Calculations on Cs2TeO2F4 (I4/mmm) with WC yield a computed minimum direct energy gap of 3.390 eV.
Calculations on trigonal NaMgSbI6 (P312) with PBEsol yield a computed minimum direct energy gap of 2.330 eV.
Calculations on trigonal Pb5CdS6 (P-3m1) (pressurized to 2 GPa) with HSE06 yield a computed minimum direct energy gap of 0.924 eV.
With HSE06, we obtain for rhombohedral NaSc2NbO6 (R3) a computed minimum direct energy gap of 5.501 eV and a median photon energy hν for optical transitions of 9.858 eV.
Calculations on Hf3PtS2Se6 (P2/m) (+1% uniaxial strain along [010]) with r2SCAN50 yield a computed minimum direct energy gap of 3.186 eV.
Calculations on rhombohedral NaCdF3 (R3c) with LAK yield a computed minimum direct energy gap of 4.117 eV.
Calculations on MgZnSe2 (P3m1) with PBE0@PBE yield a computed minimum direct energy gap of 3.361 eV.
Calculations on rutile MgF2 (P42/mnm) (-1% biaxial strain in the (001) plane) with LDA yield a computed minimum direct energy gap of 6.931 eV. Measurements on unstrained MgF2 (P42/mnm) find an optical gap of 11.8 eV (single crystal).
Calculations on trigonal Mg2GeS4 (P-3m1) with PBEsol yield a computed minimum direct energy gap of 1.685 eV.
Calculations on trigonal ordered Ga0.625Al0.375Te0.375Se0.625 (P3m1) with MVS yield a computed minimum direct energy gap of 1.790 eV.
With vdW-DF-C09, we obtain for monoclinic ordered GeSe0.6Te0.4 (C2/m) (pressurized to 1.5 GPa) a computed minimum direct energy gap of 0.251 eV.
With r2SCAN+rVV10, we obtain for stibnite Sb2S3 (Pnma) (-1.5% uniaxial strain along [001]) a computed minimum direct energy gap of 1.511 eV. In experiments on unstrained Sb2S3 (Pnma), the smallest direct gap is 1.72 eV (single crystal, direct, optical absorption).
Calculations on Sr2Pb3O8 (C2/m) with GW (G0W0 from PBEsol) yield a computed minimum direct energy gap of 2.532 eV.
Calculations on triclinic BaSi7P10 (P1) ((001)-plane biaxial strain: +0.8%) with HSE06 yield a computed minimum direct energy gap of 1.505 eV, a strain-induced change in total energy of 1.145 meV atom⁻¹ and an average of the two in-plane principal stresses (tension taken as positive) of 1.121 GPa.
Calculations on Ag6Ge2O7 (P21) with HSE06 yield a computed minimum direct energy gap of 1.417 eV.
With TPSSh, we obtain for trigonal Pb5TaSb3O15 (P3m1) a computed minimum direct energy gap of 2.461 eV.
Calculations on tetragonal Cu2AgInTiSe4 (P-42m) with PBEsol yield a computed minimum direct energy gap of 1.006 eV.
With B1WC, we obtain for monoclinic ordered Cu2ZnSi0.5Ge0.5Se3Te (Pm) ([010]–[100] shear strain: +5.4%) a computed minimum direct energy gap of 0.861 eV.
Calculations on triclinic C6H4F4Br2N2 (P-1) with mTASK yield a computed minimum direct energy gap of 4.494 eV.
Calculations on monoclinic C8H6N2S6 (P21/c) with HSE06+D3 yield a computed minimum direct energy gap of 1.469 eV.
With HSE06, we obtain for monoclinic BaAs2O6 (C2/c) a computed minimum direct energy gap of 4.885 eV.
Calculations on PbHfO3 (P21/m) (on the lattice of PbTiO3) with B1WC yield a computed minimum direct energy gap of 3.347 eV. Experiment gives unstrained PbHfO3 (perovskite, Pbam) a band gap of 3.4 eV (optical measurement).
Calculations on trigonal ordered Si0.5Ge0.5 (P-3m1) with r2SCAN-L yield a computed minimum direct energy gap of 0.907 eV.
Calculations on hexagonal BaS (barium sulfide) (P63mc) with DD-RSH-CAM yield a computed minimum direct energy gap of 4.383 eV. As measured, BaS (NaCl type, Fm-3m) has a smallest direct gap of 3.94 eV (single crystal, 2 K, direct gap at X point).
Calculations on tetragonal ordered Sr0.5Ca0.5Se2 (P4/nbm) (constrained to the SrCaTe4 lattice) with GW (G0W0 from r2SCAN) yield a computed minimum direct energy gap of 2.961 eV and a median photon energy hν for optical transitions of 6.636 eV.
Calculations on Hf2PtS2Se4 (Cm) (-2% uniaxial strain along [001]) with HSE06+D3(BJ) yield a computed minimum direct energy gap of 1.633 eV.
With HSE06, we obtain for tetragonal Be2CuScTe4 (I-42m) a computed minimum direct energy gap of 2.287 eV, a G_VRH of 19.60 GPa, a Hill Young's modulus EH of 52.25 GPa, a stiffness matrix element C11 of 66.71 GPa, a stiffness matrix element C12 of 39.28 GPa and a stiffness matrix element C13 of 43.51 GPa.
With HSE06, we obtain for tetragonal Y2O2Te (yttrium oxytelluride) (I4/mmm) a computed minimum direct energy gap of 3.053 eV and a hole effective mass (harmonic mean over directions) of 0.413 m_e.
Calculations on rhombohedral AgIn2F7 (R-3m) with HSE06 (remark: doubtful: two programs disagree under PBEsol) yield a computed minimum direct energy gap of 2.877 eV.
With PBEsol, we obtain for rhombohedral Mg7S5Se2 (R-3m) a computed minimum direct energy gap of 2.778 eV.
Calculations on tetragonal XeF4 (xenon tetrafluoride) (I4/m) with r2SCAN+D3(BJ) yield a computed minimum direct energy gap of 3.883 eV.
Calculations on scotlandite (lead sulfite) with LDA yield a computed minimum direct energy gap of 3.400 eV.